Simulation summary

When alpha-cristobalite silicon(IV) oxide in P4<sub>1</sub>2<sub>1</sub>2 is calculated with non-SCC DFTB (tight binding), the cell volume per atom is 14 Å³ per atom. Measurements on it find a volume of 14.27 Å³/atom (diffraction).